When unstrained ThCr2B6 (Immm) is measured, the volume is 9.67 Å³/atom (diffraction). According to DFT-r2SCAN, ThCr2B6 in No. 71 (-2% [001] uniaxial strain) has a V/N of 9.3 Å³/atom. In experiments on BaZnOS (Cmcm), the volume is 19.47 Å³/atom (240 K, diffraction). According to DFT-PBEsol, barium zinc oxysulfide in No. 63 has a V/N of 18.9 Å³/atom. Experiment gives Ta (P-421m) a volume of 18.34 Å³/atom (diffraction). At the DFT (LDA) level, hcp Ta in P63/mmc shows a V/N of 17.7 Å³/atom. According to DFT (LDA), ScIn2YN4 in No. 156 has a V/N of 15.2 Å³/atom. At the PET-OMAD-S+D3(BJ) (machine-learned potential) level, Cd2ZnS3 in Imm2 shows a V/N of 22.1 Å³/atom. At the DFT-r2SCAN level, ordered AlP0.5As0.5 in No. 160 shows a V/N of 21.7 Å³/atom. According to DFT-r2SCAN, ScKO2 in P63/mmc (at 1.5 GPa) has a V/N of 15.5 Å³/atom. According to DFT-r2SCAN, Ta2NbN3 in No. 189 has a V/N of 11.5 Å³/atom. According to DFT-PBEsol, SnSi6C3 in No. 8 (pressurized to 9 GPa) has a V/N of 12.9 Å³/atom. Measurements on CsCdBr3 (P63mc) find a volume of 34.87 Å³/atom (293 K, diffraction). At the DFT-PBE level, CsNiCl3-type cesium cadmium bromide shows a V/N of 37.3 Å³/atom. At the SevenNet-0 (machine-learned potential) level, lithium hexafluoroaurate in No. 148 (under biaxial strain of +1.6% in the (0001) plane) shows a V/N of 13.6 Å³/atom. According to DFT-PBEsol, ordered Mg0.25Cd0.75S in No. 6 has a V/N of 24.2 Å³/atom. According to GFN1-xTB (tight binding), NbMo3S8 in No. 25 (under biaxial strain of -1.2% in the (010) plane) (remark: doubtful: it relaxed to a cell whose proportions differ from the given one's by over 8%) has a V/N of 17.0 Å³/atom. According to PET-OMAD-S (machine-learned potential), CdGa2As2 in No. 65 has a V/N of 20.3 Å³/atom. At the DFT-PBEsol level, Pb2CaTa3O9 in No. 123 shows a V/N of 13.0 Å³/atom. According to DFT-r2SCAN, TaMo3 in No. 166 has a V/N of 16.2 Å³/atom. According to DFT-r2SCAN, Al3AsSe3 in No. 160 has a V/N of 23.4 Å³/atom. According to PBE+U, RbTl2CoO3 in Pmmn has a V/N of 24.6 Å³/atom. At the DFT-PBEsol level, ordered Si0.5Ge0.5 in No. 119 shows a V/N of 16.6 Å³/atom. At the DFT (LDA) level, InAlAsSb in P3m1 (+0.75% biaxial strain in the (10-10) plane) shows a V/N of 28.2 Å³/atom. At the DFT-PBEsol level, Mg3PAs in No. 67 (-1.2% [001] uniaxial strain) shows a V/N of 22.2 Å³/atom. In the lab, SnO2 (P42/mnm) shows a volume of 11.91 Å³/atom (diffraction). At the rigid-ion Morse (force field) level, tin dioxide in No. 15 shows a V/N of 16.8 Å³/atom. At the r²SCAN+rVV10 level, ordered AlSe0.5S0.5 in No. 187 (under biaxial strain of -1.5% in the (0001) plane) shows a V/N of 22.8 Å³/atom. In the lab, YAlO3 (P63/mmc) shows a volume of 12.34 Å³/atom (diffraction). At the SevenNet-0 (machine-learned potential) level, yttrium orthoaluminate in No. 74 shows a V/N of 10.4 Å³/atom.